First-principles data

MACE-MPA-0 (machine-learned potential) predicts that MgNb2O6 (space group C2/m) has an incompressibility of 101 GPa.
SevenNet-0 (machine-learned potential) predicts that LiGaSSe (space group I212121) (remark: without LO-TO splitting) has a highest-frequency Γ mode without LO–TO splitting of 296 cm-1.
r2SCAN gives SrTa2SO5 (space group Cm) an average bond length from O to its 2 closest atoms of 1.983 Å and an average bond length from S to its 2 closest atoms of 2.474 Å.
r2SCAN+rVV10 predicts that TaV2MoO6 (space group R3) (at 7.5 GPa) (remark: doubtful) has a V/N of 10.5 A^3/atom.
r2SCAN gives monoclinic Ba2BiSbO6 (+2% uniaxial strain along [100]) a longest O–neighbour distance in the first coordination sphere of 2.010 Å and a mean strain normal to the load axis of -0.558 %.
PBEsol predicts that NbTi3C2N2 (space group I4/mmm) (on the lattice of HfTi3C2N2) has an ab-plane electron-phonon resistivity at 300 K of 22.21 μΩ cm, a c-axis electron-phonon resistivity at 300 K of 30.27 μΩ cm, an electron-phonon coupling constant λ of 0.663 and an electronic mean free path ℓ at 300 K of 4.050 nm.
MS0 predicts that BaPdSiGe2 (space group I4mm) (+3% biaxial strain in the (100) plane) has a mean density of states in a window of roughly ±0.2 eV centred on EF of 0.356 states/eV per atom, a strain energy of 12.63 meV/atom and an average in-plane normal stress (+ tensile, − compressive) of 2.943 GPa.
PET-OMAD-S+D3(BJ) (machine-learned potential) gives BaMgHfSe4 (space group P4/nbm) a C44 of 5.23 GPa, a ν_VRH of 0.325, a polycrystalline longitudinal sound velocity of 2.847 km/s, a polycrystalline shear wave velocity of 1.449 km/s and a Debye temperature from elastic constants of 157.0 K.
r2SCAN gives SrZrCu2 (space group P4/mmm) a ΔEf of 0.01 eV/atom.
PBEsol predicts that Sr3CaS2O2 (space group P4/mmm) has a direction-averaged optical dielectric constant of 4.635, a n∞ (orientational average) of 2.153 and an optical birefringence (extraordinary minus ordinary) of -0.011.
PBEsol gives Pb2STe (space group R-3m) an a-axis length of 4.363 Å, a unit cell dimension c of 21.34 Å, a calculated density of 8.130 g/cc and a mean NN distance of 3.033 Å.
LDA gives HgF (space group I4/mmm) (at 8 GPa) a calculated smallest valence-to-conduction band gap at the same k-point of 2.377 eV.
SCAN+rVV10 gives ordered AlP0.25As0.75 (space group Amm2) a calculated smallest valence-to-conduction band gap at the same k-point of 1.680 eV.
DD-r2SCANH gives wurtzite BP (space group P63mc) (+2.25% biaxial strain in the (11-20) plane) a calculated band gap Eg of 1.76 eV. In experiments on unstrained BP (F-43m), the band gap is 2.0 eV (300 K).
SevenNet-l3i5 (machine-learned potential) gives Zn4SSeTe2 (space group P3m1) (remark: without LO-TO splitting) a highest-frequency Γ mode without LO–TO splitting of 287 cm-1.
HLE16 predicts that ordered Rb2Se0.5Te0.5 (space group R-3m) (remark: doubtful) has a hole effective mass (harmonic mean over directions) of 4.747 m₀.
PBEsol predicts that Pt5GaP (space group P4/mmm) (-1.5% uniaxial strain along [110]) has a mean density of states in a window of roughly ±0.2 eV centred on EF of 0.172 states/eV per atom, a strain energy of 3.716 meV/atom and a σ_uniaxial (tensile > 0) of -5.384 GPa.
SevenNet-0 (machine-learned potential) gives ScCu5 (space group F-43m) an isotropic shear modulus μ (Hill approximation) of 31.77 GPa, a Hill-averaged Young's modulus of 87.11 GPa, a C11 of 140.0 GPa, a C12 of 98.97 GPa, a C44 of 42.60 GPa and a ν_VRH of 0.371.
HSE06 predicts that SrMgMnPt2 (space group I-4m2) (remark: not the ground state) has a ΔEf of -0.79 eV/atom.
r2SCAN gives SrVZnF6 (space group P312) a net magnetization of 0.33 μ_B/atom.
r2SCAN predicts that ZrRuSi2 (space group R-3m) has a lowest zone-center optical phonon frequency (negative if imaginary) of 139.3 cm-1.
r2SCAN predicts that ordered Mg0.5Zn0.5Se (space group R-3m) (+1% biaxial strain in the (0001) plane) has a V/N of 19.9 A^3/atom.
PBEsol gives LiBiS2 (space group R-3m) a calculated smallest valence-to-conduction band gap at the same k-point of 1.295 eV.
MACE-MPA-0 (machine-learned potential) predicts that BaAuZn2Ga (space group Imm2) has a ΔEf of -0.39 eV/atom.
MACE-MPA-0 (machine-learned potential) predicts that InGa2AlSb4 (space group C2/m) has a lowest zone-center optical phonon frequency (negative if imaginary) of 43.84 cm-1.
PBEsol gives TiTaMnNi (space group F-43m) (+1% biaxial strain in the (001) plane) (remark: without LO-TO splitting) a highest-frequency Γ mode without LO–TO splitting of 262 cm-1.
PBEsol predicts that ZnTiN2 (space group I-42d) (+2.25% shear strain between [001] and [100]) has a calculated band gap Eg of 1.63 eV.
r2SCAN gives SrGa2Te4 (space group Cccm) a lowest zone-center optical phonon frequency (negative if imaginary) of 33.04 cm-1.
LDA predicts that WTlOBr4 (space group C2/m) has a V/N of 23.4 A^3/atom.
LDA gives TiW2TaSi4 (space group Pmm2) (remark: doubtful) a mean density of states in a window of roughly ±0.2 eV centred on EF of 0.417 states/eV per atom.
r2SCAN gives Li5NBr2 (space group Immm) a longest N–neighbour distance in the first coordination sphere of 1.945 Å.
r2SCAN gives La2CuPS5 (space group Ima2) (remark: doubtful) a hole effective mass (harmonic mean over directions) of 1.887 m₀.